Computed values

rock-salt PbPo; AM05+U; calculated energy band gap 0.3 eV
ZnPb3S4 [R-3m]; BEEF-vdW; electron effective mass m* 0.28 m0
MnPd8 [I4/mmm], spins alternating (110) planes; HSE12s; calculated energy band gap 0.0 eV
SrPtCl6 [R-3m]; r2SCAN+D3(BJ); ρ 4.011 g/cm3; ⟨dNN⟩ 2.413 Å; length of lattice vector c 7.583 Å; Cl-site bond distance averaged over the first neighbor shell 2.323 Å
PtSiGe [P4/nmm]; MACE-MPA-0 (machine-learned potential); volume 18 A^3/atom
CsH2PO4 [Fdd2]; r2SCAN; volume 15 A^3/atom; vs observed: CsH2PO4 (P21/m): volume = 14.67 Å³/atom (diffraction)
LiZnBN2 [I-4m2]; r2SCAN; E_f -0.7 eV per atom
Au9In3Bi2Sb [R3], at 4 GPa; r2SCAN; length of lattice vector a 7.960 Å; length of lattice vector c 17.96 Å; ρ 13.43 g/cm3; ⟨dNN⟩ 2.744 Å; shortest In–neighbor distance in the first coordination shell 2.731 Å; maximum distance from In to its first-shell neighbors 3.484 Å
TiVO3 [R3c]; HSE06; magnetization M 0.0 μ_B/atom
Nb3MoC4 [R-3m]; PBEsol; elastic constant C33 555.2 GPa; elastic constant C44 253.3 GPa; ν (Hill average) 0.236; polycrystalline P-wave velocity 8.668 km s⁻¹; shear sound speed (polycrystalline) 5.093 km s⁻¹; Debye temperature (elastic) 760.7 K
Mn4FeIr3 [I4/mmm]; PBEsol; elastic constant C13 223.6 GPa; elastic constant C33 309.8 GPa; elastic constant C44 168.9 GPa; largest local magnetic moment (spin contribution) 2.972 μB; ν (Hill average) 0.324; polycrystalline P-wave velocity 5.263 km s⁻¹
Cr4NbGa3 [I4/mmm]; PET-OMat-S (machine-learned potential); bulk modulus K 139 GPa
Cs2RhI5 [P4/mmm]; SevenNet-0 (machine-learned potential); E_f -1.1 eV per atom
Bi2SbS [R-3m]; PBEsol (remark: doubtful); DOS near EF (about ±0.2 eV) 0.546 states/eV per atom; ⟨vF⟩ 9.102 10⁵ m/s
NiVO4 [Imma]; CHGNet 0.3.0 (machine-learned potential); lowest optical-branch frequency at the BZ center (negative for an imaginary mode) 89.10 cm-1
Zn10SeSTe8 [C222]; PET-OMat-S (machine-learned potential); bulk modulus K 45 GPa
W3AgO8 [C2/m]; MACE-MPA-0 (machine-learned potential) (remark: without LO-TO splitting); top zone-centre optical mode 1045 cm-1
ZrMn6GaGe5 [P-6m2]; vdW-DF-cx; magnetization M 0.9 μ_B/atom
VMo3B4 [P-1]; LDA; calculated energy band gap 0.0 eV
MgBeMn2Te4 [Cm]; PBEsol; electron effective mass m* 3.47 m0
BeCd3Te4 [P-4m2]; SevenNet-0 (machine-learned potential); E_f -0.4 eV per atom
CrPt6Cu [Fm-3m]; PET-OMat-S (machine-learned potential); polycrystalline P-wave velocity 4.182 km s⁻¹; shear sound speed (polycrystalline) 2.095 km s⁻¹; Debye temperature (elastic) 285.6 K
Li2SiTe3 [Imm2]; MACE-MPA-0 (machine-learned potential) (remark: doubtful: the cell is unstable against strain in DFT); modulus of rigidity (Hill average) 7.47 GPa; aggregate Young's modulus Y (VRH) 19.94 GPa; ν (Hill average) 0.335; polycrystalline P-wave velocity 2.780 km s⁻¹; shear sound speed (polycrystalline) 1.385 km s⁻¹; Debye temperature (elastic) 148.6 K
Sc2Ti6N [Fm-3m]; PBEsol; volume 16 A^3/atom